{"formula": "tetragonal TiNi₅Cu₂", "sg": "I4/mmm", "case": "(100)-oriented surface, film 3.6 angstroms in thickness", "xc": "hybrid DFT (HSE06)", "calculated band gap [eV]": 0.00}
{"formula": "monoclinic TaGaOCl₄", "sg": "C2", "xc": "rVV10", "calculated band gap [eV]": 1.95}
{"formula": "Gd₂O₃", "case": "(112̄0) thin film, thickness of about 7 Å, with substitution of the outermost Gd by La", "xc": "hybrid DFT (HSE06)", "calculated band gap [eV]": 3.56}
{"formula": "hexagonal ordered MnAs₀.₅Sb₀.₅", "sg": "P6̄m2", "xc": "hybrid DFT (HSE06)", "calculated band gap [eV]": 0.00}
{"formula": "hexagonal Al₃PAs₂", "sg": "P6₃mc", "case": "(101̄0)-oriented surface, film 10.3 angstroms in thickness", "xc": "HSEsol", "calculated band gap [eV]": 2.16}
{"formula": "hexagonal V₂W", "sg": "P6₃/mmc", "xc": "DFT-PBEsol", "calculated band gap [eV]": 0.00}
{"formula": "monoclinic WMo₂S₃Te₃", "sg": "Cm", "xc": "HISS", "calculated band gap [eV]": 1.04}
{"formula": "tetragonal TiNb₂Mo₃", "sg": "P4/mmm", "case": "(110)-oriented surface, film 4.5 angstroms in thickness", "xc": "hybrid DFT (HSE06)", "calculated band gap [eV]": 0.00}
{"formula": "rhombohedral Rh₂AgSn₄", "sg": "R3̄m", "xc": "hybrid DFT (HSE06)", "calculated band gap [eV]": 0.00}
{"formula": "LaIr2In2", "sg": "I4/mmm", "xc": "HSEsol+SOC", "calculated band gap [eV]": 0.00}
{"formula": "Ta8Rh", "sg": "I4/mmm", "case": "(100) surface, 9.7 Å film", "xc": "HSEsol", "calculated band gap [eV]": 0.00}
{"formula": "cubic ZrTiMoPd", "sg": "F4̄3m", "xc": "r2SCAN+SOC", "calculated band gap [eV]": 0.00}
{"formula": "triclinic CaSbO₄", "sg": "P1̄", "case": "(110)-oriented surface, film 11.4 angstroms in thickness", "xc": "hybrid DFT (HSE06)", "calculated band gap [eV]": 4.30}
{"formula": "orthorhombic MgCd₂Hg₂Te₅", "sg": "Imm2", "case": "(010)-oriented surface, film 9.2 angstroms in thickness", "xc": "HISS", "calculated band gap [eV]": 2.11}
{"formula": "orthorhombic ScBiO₃", "sg": "Pnma", "case": "(100)-oriented surface, film 5.8 angstroms in thickness", "xc": "DFT-PBEsol", "calculated band gap [eV]": 2.43}
{"formula": "tetragonal Li₂EuGeS₄", "sg": "I4̄2m", "case": "(100)-oriented surface, film 13.0 angstroms in thickness", "measured": "bulk Li2EuGeS4 (tetragonal, I-42m): band gap = 2.54 eV", "xc": "hybrid DFT (HSE06)", "calculated band gap [eV]": 1.89}
{"formula": "Rh₂Ge", "case": "(100) thin film, thickness of about 11 Å, with substitution of the outermost Rh by Au", "xc": "hybrid DFT (HSE06)", "calculated band gap [eV]": 0.00}
{"formula": "rhombohedral ordered Hf₀.₂₅Zr₀.₇₅Se₂", "sg": "R3̄m", "xc": "HSE06+D3(BJ)", "calculated band gap [eV]": 0.61}
{"formula": "chalcopyrite CuGaSe₂", "case": "(110)-oriented surface, film 7.9 angstroms in thickness", "measured": "bulk CuGaSe2 (I-42d): band gap = 1.7 eV (experimental value quoted from Samanta)", "xc": "DFT (LDA)", "calculated band gap [eV]": 1.07}
{"formula": "Cs2AgCoI5Cl", "sg": "Cm", "xc": "hybrid DFT (HSE06)", "calculated band gap [eV]": 1.62}
{"formula": "trigonal Zr₂TaSiC₄", "sg": "P3m1", "xc": "BEEF-vdW", "calculated band gap [eV]": 0.00}
{"formula": "MoSSe", "sg": "R3m", "measured": "MoSSe (P3m1): optical gap = 1.78 eV (film, 1 layer, 0 K, photoluminescence of the neutral exciton)", "xc": "r2SCAN+D3(BJ)+SOC", "calculated band gap [eV]": 0.79}
{"formula": "rhombohedral Mo₂Cr₃Fe", "sg": "R3̄m", "xc": "hybrid DFT (HSE06)", "calculated band gap [eV]": 0.00}
{"formula": "orthorhombic NiSbO₂", "sg": "C222₁", "xc": "PBEsol+U", "calculated band gap [eV]": 0.00}
{"formula": "rhombohedral CdHg₃Se₃S", "sg": "R3m", "xc": "hybrid DFT (HSE06)", "calculated band gap [eV]": 0.37}
{"formula": "orthorhombic Nb₂Co₃Cu", "sg": "Ama2", "case": "(010)-oriented surface, film 12.3 angstroms in thickness", "xc": "DFT-PBEsol", "calculated band gap [eV]": 0.00}
{"formula": "trigonal Pb₂SnSeTe₂", "sg": "P3m1", "case": "(112̄0)-oriented surface, film 8.9 angstroms in thickness", "xc": "hybrid DFT (HSE06)", "calculated band gap [eV]": 1.33}
{"formula": "Ti₅Sn", "case": "(100) thin film, thickness of about 8 Å, with substitution of the outermost Ti by Zr", "xc": "DFT (r2SCAN)", "calculated band gap [eV]": 0.00}
{"formula": "monoclinic Ba₂AgCu", "sg": "P2₁/m", "case": "(010)-oriented surface, film 4.6 angstroms in thickness", "xc": "hybrid DFT (HSE06)", "remark": "doubtful", "calculated band gap [eV]": 0.28}
{"formula": "Ti5WRu4", "sg": "P4/mmm", "case": "(110) surface, 8.6 Å film", "xc": "hybrid DFT (HSE06)", "calculated band gap [eV]": 0.00}
{"formula": "Ba2AuP", "case": "(110) film, about 8 Å thick (on the ordered crystal's own axes), with Sb for the outermost P", "xc": "HISS", "calculated band gap [eV]": 0.49}
{"formula": "SrCaIn2Al2Te5Se3", "sg": "P1", "xc": "DFT-PBEsol", "calculated band gap [eV]": 0.67}